Simulation summary

- Ni9Sn2Sb (space group I4/mmm): DFT (PBE) (remark: doubtful: the average over energy may be far from the value at the Fermi level itself, and can even change the other way) density of states within about 0.4 eV of the Fermi level 0.865 states/eV per atom
- Sr₂CaZr₂O₇ (space group I4mm): DFT (PBE) hole mass (harmonic mean over directions) 1.401 m_e
- WZ InP: DFT (PBE) volume 26.4 Å³/atom [experiment: InP (F-43m): volume = 25.27 Å³/atom (diffraction)]
- SiSbI (space group P3m1): DFT (LDA) (remark: doubtful: it includes the strain energy of another functional's geometry) formation energy -0.07 eV/atom
- Zn₆Sb₃As (space group R3̄m): DFT (r2SCAN) volume 23.5 Å³/atom
- SiGe₅N₈ (space group Cc): DFT (PBEsol) lattice constant a 8.162 Å, lattice constant b 14.06 Å, lattice constant c 5.899 Å, density 4.936 g/cm³, mean distance to the nearest neighbour 1.799 Å, β of the conventional cell 90.11 °
- Ba2ZrRuO6 (space group Fm-3m): DFT (PBE) density of states within about 0.2 eV of the Fermi level 0.275 states/eV per atom, spin polarisation near the Fermi level -98.17 %, largest spin moment on one atom 1.390 μB
- H2CdGeO4 (space group Pm), -3% biaxial strain in the (001) plane: HSE06@PBE calculated band gap 3.16 eV
- MoTl₂B₂ (space group Imm2): PET-MAD-S 1.6 (machine-learned potential) (remark: without LO-TO splitting) highest zone-center phonon 816 cm-1
- MnCoPd3Ni3 (space group P-4m2), -3% biaxial strain in the (001) plane: CHGNet 0.3.0 (machine-learned potential) energy relative to the unstrained cell 9.819 meV/atom, mean in-plane stress, positive in tension -4.366 GPa
- BaSrHfZrO₆ (space group Pmmm), +1% uniaxial strain along [001], other dimensions held: DFT (PBEsol) electron effective mass 0.48 m_e
- Na2FeO4 (space group Cmcm), spins ferromagnetic: DFT (PBE) volume 14.2 Å³/atom